Within PBE, hexagonal Lu5NiPb3 (space group P6_3/mcm) is found to have a largest spin moment on one atom of 0.000 μB.

Within PBEsol, a nanosheet of InSe is found to have an electron affinity of 4.37 eV.

Cs2Se5 (space group P212121) was studied in PBE, where its calculated band gap equals 1.10 eV.

tetragonal PbSnF4 was studied in WC (remark: doubtful: it includes the strain energy of another functional's geometry), where its energy relative to the C2221 (form 1) structure equals -13.16 meV/atom.

tetragonal HfMoN2 (space group P4/mmm) was studied in MS2, where its density of states within about 0.2 eV of the Fermi level equals 0.625 states/eV per atom and its mean Fermi velocity equals 4.808 10⁵ m/s.

Within PBE, trigonal Ru2ZrN3 (space group P-3m1) (remark: doubtful) is found to have a lattice constant c of 16.73 Å.

Within PBEsol, t-ZrO2 (+3% [110] uniaxial strain, lateral dimensions fixed) is found to have a mean distance to the nearest neighbour of 2.088 Å, a shortest distance from O to its first shell of neighbours of 2.088 Å and a longest distance from O to its first shell of neighbours of 2.088 Å.

monoclinic La2V2O9 (space group C2/m) (at a pressure of 7.5 GPa) was studied in PBE (remark: doubtful: the gap is so narrow that the bands may be crossed or inverted), where its calculated smallest direct gap equals 0.016 eV.

Experiment gives unstrained LaBi2O4Cl (P21/c) a band gap of 2.79 eV (powder, optical absorption edge). LaBi2O4Cl (space group P4/mmm) (+1.5% shear strain between [110] and [001]) was studied in LDA, where its calculated band gap equals 1.13 eV.

Within r²SCAN, a nanosheet of MoSSe is found to have a calculated band gap of 1.56 eV.

monoclinic W3MoS2Se6 (space group Pm) was studied in GW (G0W0@PBE), where its calculated band gap equals 1.13 eV.

Within PBEsol, orthorhombic Au3CuNi2Sn2 (space group Amm2) is found to have a lattice constant a of 4.093 Å, a lattice constant b of 5.665 Å, a lattice constant c of 11.22 Å, a density of 12.88 g/cm³, a mean distance to the nearest neighbour of 2.596 Å and a shortest distance from Sn to its first shell of neighbours of 2.609 Å.

Within MACE-MPA-0+D3(BJ) (machine-learned potential), hexagonal WMoS2Se2 (space group P-6m2) is found to have an elastic constant C44 of 12.25 GPa and a Poisson's ratio (Hill average) of 0.230.

Within rev-vdW-DF2, hexagonal ReSTe (space group P6_3mc) (remark: doubtful: it includes the strain energy of another functional's geometry) is found to have an energy of formation of -0.03 eV per atom.

Within PBEsol, Ga4P3As (space group R3m) is found to have a volume of 20.7 Å³ per atom.

NbVCo3Cu3 (space group P-4m2) was studied in PBE, where its density of states within about 0.2 eV of the Fermi level equals 0.990 states/eV per atom, its spin polarisation near the Fermi level equals 38.22 % and its largest spin moment on one atom equals 0.987 μB.

Within r2SCAN+rVV10, orthorhombic Co2PtNi (space group Cmmm) is found to have a density of states within about 0.2 eV of the Fermi level of 0.750 states/eV per atom, a mean Fermi velocity of 4.091 10⁵ m/s, a spin polarisation near the Fermi level of -61.78 % and a largest spin moment on one atom of 2.004 μB.

Within PBE, orthorhombic CeNO4 (space group Cmcm) is found to have a net moment of 0.17 μB per atom.

trigonal InAl3N4 (space group P3m1) (ε_biax = -1% in the (0001) plane) was studied in MACE-MPA-0 (machine-learned potential), where its volume equals 11.7 Å³ per atom.

triclinic Pt2SSe3 (space group P-1) was studied in PET-MAD-S 1.6 (machine-learned potential) (remark: doubtful: it includes the strain energy of another functional's geometry), where its energy of formation equals -0.43 eV per atom.

rock-salt AgI (ε_biax = +1.6% in the (001) plane) was studied in GFN1-xTB (tight binding), where its energy relative to the unstrained cell equals 4.513 meV/atom and its mean in-plane stress, positive in tension equals 1.485 GPa.

Within PET-OMAD-S (machine-learned potential), trigonal Hf3Zr3Al6C10 (space group P3m1) (ε_biax = +1.5% in the (11-20) plane) is found to have a volume of 12.1 Å³ per atom.

tetragonal InH2F (space group P4/mmm) (under uniaxial strain of +0.75% in the [001] direction) was studied in optB86b-vdW, where its density of states within about 0.2 eV of the Fermi level equals 0.067 states/eV per atom.

Within PBE, cubic PtInAl (space group F-43m) is found to have a density of states within about 0.2 eV of the Fermi level of 0.390 states/eV per atom and a mean Fermi velocity of 10.74 10⁵ m/s.